Simulation summary

We ran revPBE on spinel-type K$_{2}$Zn(CN)$_{4}$ and found that its formation energy is -0.14 eV/atom. As measured, it has a formation enthalpy of -100 kJ/mol (298 K).
When Ba4Ru3O10 (Cmce) is calculated with DFT-r2SCAN, the elastic constant C66 is 44.0 GPa.
We ran RPBE on orthorhombic CsPbBr$_{3}$ (#62) and found that its electronic permittivity is 3.94.
When Si2 Zr1 (#63) is calculated with PBE+D3, the isotropic shear modulus is 106 GPa, the isotropic Young's modulus is 252 GPa, the isotropic Poisson's ratio is 0.193, the elastic constant C11 is 254 GPa, the elastic constant C12 is 83.8 GPa and the elastic constant C13 is 98.6 GPa. As measured, Si2 Zr1 (Cmcm) has a Young's modulus of 234.8 GPa (ceramic, 293 K, hot pressed, grain size 20-30 um) and a Poisson's ratio of 0.22.
When zinc blende GaN is calculated with DFT (LDA) (remark: without LO-TO splitting), the highest zone-center phonon is 553 cm-1. In the lab, GaN (F-43m) shows a highest zone-centre phonon of 552 cm⁻¹.
When Ca3ZrSi2O9 (P21/c) is calculated with r²SCAN0 (remark: of the electrons alone, at long wavelengths), the refractive index is 1.70 and the birefringence is 0.0243. In experiments on it, the refractive index is 1.652 (baghdadite, at 589 nm, least principal value).
When rhombohedral CsGeCl$_{3}$ (#160) is calculated with revPBE (remark: it relaxed far from the starting structure), the calculated least direct gap is 3.23 eV.
When C14 ZrAl$_{2}$ is calculated with HSEsol, the lattice constant a is 5.251 Å and the lattice constant c is 8.674 Å. Measurements on it find a = 5.282, c = 8.748 Å (Zn2Mg type).